Computed values

## Ba3SrO2I4 [Cm], -3.6% uniaxial strain along [010]
GGA-PBE results
lattice constant a: 15.54 Å
lattice constant b: 6.570 Å
lattice constant c: 8.034 Å
density: 4.725 g/cm³
mean distance to the nearest neighbour: 2.882 Å
shortest distance from O to its first shell of neighbours: 2.382 Å

## triclinic Li2NiW2O8 [P-1], +1% biaxial strain in the (010) plane
GGA-PBE results
lattice constant a: 5.005 Å
lattice constant b: 5.624 Å
lattice constant c: 5.943 Å
density: 6.762 g/cm³
mean distance to the nearest neighbour: 1.897 Å
shortest distance from W to its first shell of neighbours: 1.793 Å
experiment: Li2NiW2O8 (triclinic, P-1): a = 4.904, b = 5.597, c = 5.836 Å (300 K, powder XRD refinement, on the paper's own axes)

## orthorhombic ZrTiSi2 [Pmmm]
GGA-PBEsol results
lattice constant a: 3.763 Å
lattice constant b: 3.862 Å
lattice constant c: 4.354 Å
density: 5.125 g/cm³
mean distance to the nearest neighbour: 2.696 Å
shortest distance from Zr to its first shell of neighbours: 2.696 Å

## Ba2ZrTiO6 [P4/mmm], at 10 GPa
GGA-PBE results
lattice constant a: 4.074 Å
lattice constant c: 8.081 Å
density: 6.312 g/cm³
mean distance to the nearest neighbour: 2.160 Å
shortest distance from Zr to its first shell of neighbours: 2.037 Å
longest distance from Zr to its first shell of neighbours: 2.111 Å

## orthorhombic Cr2PAs [Pmn2_1]
GGA-PBE results
lattice constant a: 3.149 Å
lattice constant b: 5.535 Å
lattice constant c: 6.079 Å
density: 6.579 g/cm³
mean distance to the nearest neighbour: 2.335 Å
shortest distance from P to its first shell of neighbours: 2.293 Å

## MoReS4, nanosheet
GGA-PBE results
lattice constant a: 3.136 Å
lattice constant b: 5.558 Å
mean distance to the nearest neighbour: 2.395 Å
height between the outermost atoms: 3.276 Å
shortest distance from S to its first shell of neighbours: 2.379 Å
longest distance from S to its first shell of neighbours: 2.466 Å

## hexagonal TlGaSeTe [P-6m2], -1.5% biaxial strain in the (0001) plane
PBE+D3(BJ) results
lattice constant a: 4.064 Å
lattice constant c: 16.57 Å
density: 6.737 g/cm³
mean distance to the nearest neighbour: 2.638 Å
shortest distance from Tl to its first shell of neighbours: 2.714 Å
longest distance from Tl to its first shell of neighbours: 2.849 Å

## orthorhombic NbTi3C2Si2 [Pmm2]
GGA-PBEsol results
lattice constant a: 2.956 Å
lattice constant b: 5.645 Å
lattice constant c: 6.467 Å
density: 4.872 g/cm³
mean distance to the nearest neighbour: 2.267 Å
shortest distance from Si to its first shell of neighbours: 2.625 Å

## orthorhombic Ag3Zn3Ge2 [Pmm2], +1.6% biaxial strain in the (001) plane
r²SCAN results
lattice constant a: 4.676 Å
lattice constant b: 5.882 Å
lattice constant c: 4.855 Å
density: 8.269 g/cm³
mean distance to the nearest neighbour: 2.771 Å
shortest distance from Zn to its first shell of neighbours: 2.752 Å

## orthorhombic EuCuIn4 [Cmcm]
PBE+U results
lattice constant a: 4.571 Å
lattice constant b: 17.26 Å
lattice constant c: 7.510 Å
experiment: a = 4.493, b = 16.935, c = 7.373 Å (diffraction, on the paper's own axes)

## tetragonal Mg2Co3Ni3C2 [P-4m2]
LDA results
lattice constant a: 3.709 Å
lattice constant c: 7.449 Å
density: 6.895 g/cm³
mean distance to the nearest neighbour: 2.007 Å
shortest distance from Ni to its first shell of neighbours: 1.855 Å
longest distance from Ni to its first shell of neighbours: 1.864 Å

## tetragonal Nb2Ru3Co3 [P-4m2]
GGA-PBEsol results
lattice constant a: 3.741 Å
lattice constant c: 7.408 Å
density: 10.66 g/cm³
mean distance to the nearest neighbour: 2.611 Å

## orthorhombic TiNiGe [Pnma]
GGA-PBEsol results
lattice constant a: 6.171 Å
lattice constant b: 3.706 Å
lattice constant c: 7.071 Å
density: 7.361 g/cm³
mean distance to the nearest neighbour: 2.423 Å
shortest distance from Ni to its first shell of neighbours: 2.341 Å
experiment: a = 6.244, b = 3.747, c = 7.147 Å (powder, experimental cell quoted from ICSD 53862, on the paper's own axes), density = 7.11 g/cm³ (NiTiSi type, 293 K, X-ray density, X-ray diffraction)

## Hf4CN3 [Cmmm]
GGA-PBEsol results
lattice constant a: 6.393 Å
lattice constant b: 9.036 Å
lattice constant c: 3.199 Å
density: 13.80 g/cm³
mean distance to the nearest neighbour: 2.252 Å
shortest distance from Hf to its first shell of neighbours: 2.242 Å

## Ca2ZrVO6 [P-1]
PBE+U results
lattice constant a: 5.536 Å
lattice constant b: 5.572 Å
lattice constant c: 9.668 Å

## orthorhombic InBiGaAlSb4 [Aem2], -1% biaxial strain in the (100) plane
r²SCAN results
lattice constant a: 9.185 Å
lattice constant b: 8.988 Å
lattice constant c: 13.13 Å
density: 5.563 g/cm³
mean distance to the nearest neighbour: 2.746 Å
shortest distance from Ga to its first shell of neighbours: 2.685 Å

## hexagonal TaMnB4 [P6_3mc], no spin
GGA-PBEsol results
lattice constant a: 2.987 Å
lattice constant c: 13.36 Å
density: 8.982 g/cm³
mean distance to the nearest neighbour: 1.904 Å

## trigonal Ba2SbNbTe6 [P-3m1]
GGA-PBEsol results
lattice constant a: 7.539 Å
lattice constant c: 6.800 Å
density: 6.225 g/cm³
mean distance to the nearest neighbour: 3.021 Å
shortest distance from Te to its first shell of neighbours: 2.816 Å
longest distance from Te to its first shell of neighbours: 2.953 Å

## W2ReO9 [P-3m1], +1.6% biaxial strain in the (0001) plane
GGA-PBEsol results
lattice constant a: 5.453 Å
lattice constant c: 6.444 Å
density: 6.985 g/cm³
mean distance to the nearest neighbour: 1.894 Å
shortest distance from O to its first shell of neighbours: 1.888 Å
longest distance from O to its first shell of neighbours: 1.926 Å

## hexagonal TiPdGe [P-62m], -1% biaxial strain in the (0001) plane
GGA-PBE results
lattice constant a: 6.583 Å
lattice constant c: 3.775 Å
density: 7.980 g/cm³
mean distance to the nearest neighbour: 2.569 Å
shortest distance from Pd to its first shell of neighbours: 2.481 Å
longest distance from Pd to its first shell of neighbours: 2.538 Å
experiment: unstrained TiPdGe (P-62m): a = 6.603, c = 3.7 Å (293 K, diffraction)

## orthorhombic FePt2Cu [Pmmm]
GGA-PBEsol results
lattice constant a: 3.574 Å
lattice constant b: 3.873 Å
lattice constant c: 3.896 Å
density: 15.69 g/cm³
mean distance to the nearest neighbour: 2.635 Å
shortest distance from Fe to its first shell of neighbours: 2.635 Å
experiment: FePt2Cu (tulameenite, P4/mmm): density = 15.21 g/cm³

## ZrPtS4, nanosheet, -1% uniaxial strain in its plane, at right angles to a shortest lattice vector
GGA-PBEsol results
lattice constant a: 3.591 Å
lattice constant b: 5.758 Å
mean distance to the nearest neighbour: 2.434 Å
height between the outermost atoms: 3.019 Å
shortest distance from Zr to its first shell of neighbours: 2.544 Å
longest distance from Zr to its first shell of neighbours: 2.548 Å

## trigonal Al6P5As [P3m1], at 1 GPa
GGA-PBEsol results
lattice constant a: 3.876 Å
lattice constant c: 18.98 Å
density: 2.633 g/cm³
mean distance to the nearest neighbour: 2.364 Å
shortest distance from P to its first shell of neighbours: 2.357 Å
longest distance from P to its first shell of neighbours: 2.368 Å

## tetragonal PbCuO2 [P4/nmm], -1.6% biaxial strain in the (001) plane
rev-vdW-DF2 results
lattice constant a: 3.800 Å
lattice constant c: 8.675 Å
density: 8.026 g/cm³
mean distance to the nearest neighbour: 2.033 Å
shortest distance from Pb to its first shell of neighbours: 2.311 Å
longest distance from Pb to its first shell of neighbours: 2.311 Å